Calculated properties

As measured, unstrained OsO2 (P42/mnm) has a volume of 10.75 Å³/atom (diffraction). r2SCAN meta-GGA gives rutile OsO2 (biaxial ε_∥ = +1%, (001) plane) a volume of 10.8 Å³/atom.